First-principles data

[rMS-RPBEl] Y2PdGe (Amm2, orthorhombic), (010) surface plane, t_film = 11.6 Å: theoretical band-gap energy = 0.00 eV
[r²SCAN+rVV10] chalcopyrite ZnSiP2 (I-42d), Fe substituting for Si, 1 in 8: energy of substitution = 2.05 eV
[HSEsol] Sc3Zn2In (P4/mmm), (101) surface, 9.5 Å film: theoretical band-gap energy = 0.00 eV
[GGA-PBEsol] Sc4TiIr5 (P4/mmm), (110) surface, 4.4 Å film (remark: doubtful): electronic DOS in a window of about ±0.2 eV centered on the Fermi energy = 0.643 states/eV per atom
[MS0] ZrV2Te6 (C2/m, monoclinic): total magnetic moment per atom = 0.36 μB/atom
[r2SCAN meta-GGA] MnZnGa2 (P4/mmm, tetragonal), point defect Al_Zn, 1 in every 8 substituted: unit-cell edge length a = 3.924 Å, unit-cell parameter c = 3.835 Å, mean dopant–neighbour distance over the 12 closest atoms = 2.764 Å, volumetric strain based on volume per atom = 0.362 %
[MACE-MPA-0 (machine-learned potential)] TiNb2Ru6Al3 (Immm, orthorhombic): volume per atom = 14.7 Å^3/atom
[r²SCAN+D3(BJ)] V2AlN (P63/mmc, hexagonal), (11-20) surface plane, t_film = 4.3 Å: electronic DOS in a window of about ±0.2 eV centered on the Fermi energy = 0.475 states/eV per atom
[r2SCAN meta-GGA] Mg2RuCoSb2 (C2/c, monoclinic), point defect Al_Co, 1 in every 4 substituted: unit-cell edge length a = 8.597 Å, lattice parameter b = 12.58 Å, unit-cell parameter c = 5.964 Å, mean dopant–neighbour distance over the 12 closest atoms = 2.881 Å, volumetric strain based on volume per atom = 2.449 %
[HSE06 hybrid DFT] TiRhCoZn (F-43m, cubic), (110) surface plane, t_film = 4.2 Å (remark: doubtful): vacuum work function = 4.46 eV
[PET-OMat-S (machine-learned potential)] Y3Co3In (Cmcm, orthorhombic), point defect Y_Co^{0} (next to 1 Co), supercell size: 42 atoms, reference: pure elements: formation enthalpy = 1.87 eV
[GGA-PBEsol] HfZr4N5 (I4/mmm), Nb substituting for Zr (site 2 of 2), 12.5% Nb: electronic DOS in a window of about ±0.4 eV centered on the Fermi energy = 0.340 states/eV per atom
[r2SCAN meta-GGA] Co3Pd2 (P3m1, trigonal), point defect Fe_Co (site 6 of 6), doped with 5.56% iron: electronic DOS in a window of about ±0.4 eV centered on the Fermi energy = 0.756 states/eV per atom, DOS spin polarization near EF = -65.26 %, total magnetic moment per cell = 39.39 μ_B, maximum site-projected spin moment = 3.337 μ_B
[HSE06 hybrid DFT] CsInBr2 (C2/c, monoclinic): theoretical maximum gap around the Fermi energy = 2.998 eV, theoretical E_gap (HOMO-LUMO) = 2.998 eV
[TM] MgCd4SeTe4 (Cm, monoclinic), (010) surface plane, t_film = 6.8 Å: ionization energy = 5.47 eV
[r2SCAN meta-GGA] Pt2Au19Cu14 (P1, triclinic), closely spaced impurity pair: shortest Pt–Pt distance = 2.809 Å
[r2SCAN meta-GGA] RhAuSn2 (P-3m1, trigonal): theoretical band-gap energy = 0.00 eV
[r2SCAN meta-GGA] Hf3NbAl2C2 (P3m1, trigonal), point defect V_Hf^{0} (site 3 of 3), simulation box of 32 atoms: electronic DOS in a window of about ±0.4 eV centered on the Fermi energy = 0.469 states/eV per atom
[PET-OMAD-S (machine-learned potential)] Hf5TiC2N4 (C2/m, monoclinic): modulus of rigidity (Hill average) = 168.9 GPa, isotropic Young's modulus in the Voigt–Reuss–Hill (VRH) scheme = 413.7 GPa, Poisson's ratio νH in the Hill approximation = 0.224
[SCAN] BaAg2SiSe2Te2 (Fmm2, orthorhombic) (remark: doubtful: it includes the strain energy of another functional's geometry): formation enthalpy = -0.73 eV atom⁻¹
[HSE06 hybrid DFT] rhombohedral perovskite LaGaO3, vanadium on the Ga site, 1 in every 8 substituted (remark: doubtful: it includes the strain energy of another functional's geometry): energy of substitution = -2.28 eV
[HISS] RbF2 (I4/mmm, tetragonal): electronic DOS in a window of about ±0.4 eV centered on the Fermi energy = 0.831 states/eV per atom
[HSE06 hybrid DFT] LaRhSiN (P4/nmm, tetragonal), point defect Si_Rh^{0}, supercell size: 32 atoms, reference: pure elements (remark: doubtful: it includes the strain energy of another functional's geometry): formation enthalpy = 2.58 eV
[HSE06 hybrid DFT] Ca3ZnMnO6 (R-3c, rhombohedral), point defect Li_Zn, 1 in every 4 substituted (remark: not the ground state): theoretical maximum gap around the Fermi energy = 3.995 eV, theoretical E_gap (HOMO-LUMO) = 0.000 eV, total magnetic moment per cell = 11 μ_B, maximum site-projected spin moment = 2.909 μ_B
[r2SCAN meta-GGA] V3Zn2N (P4132, cubic): unit-cell edge length a = 6.521 Å
[GGA-PBEsol] CdHgZn2Te4 (I-4): formation enthalpy = -0.33 eV atom⁻¹
[r2SCAN meta-GGA] La2YSb2 (P4/mbm, tetragonal): unit-cell edge length a = 8.471 Å, unit-cell parameter c = 4.444 Å
[r2SCAN meta-GGA] ordered Hf0.5Ti1.5Pt3 (Amm2, orthorhombic): density ρ = 15.31 g/cm^3, average nearest-neighbor distance = 2.668 Å, unit-cell edge length a = 4.749 Å, lattice parameter b = 4.741 Å, unit-cell parameter c = 14.38 Å, average distance d_avg from Hf to the 14 nearest atoms = 2.973 Å
[GGA-PBEsol] ZrCuGaSe3 (Cmcm, orthorhombic), (010) surface plane, t_film = 13.4 Å: γ_surf = 0.17 J m⁻²
[PET-MAD-S 1.6 (machine-learned potential)] Sr2Ag2In (C2/c), (100) surface, 15.4 Å film: γ_surf = 0.60 J m⁻²
[HSE06 hybrid DFT] Sr2GeNAs (P21/m, monoclinic), (010) surface plane, t_film = 3.9 Å: theoretical band-gap energy = 1.41 eV
[r2SCAN meta-GGA] Ca3Co2O6 (R-3c, rhombohedral), point defect Mg_Co (site 1 of 2), 1 in every 8 substituted: theoretical maximum gap around the Fermi energy = 1.545 eV, theoretical E_gap (HOMO-LUMO) = 0.000 eV [measured: Ca3Co2O6 (R-3c): band gap 1.35 eV (film, UV-visible absorption)]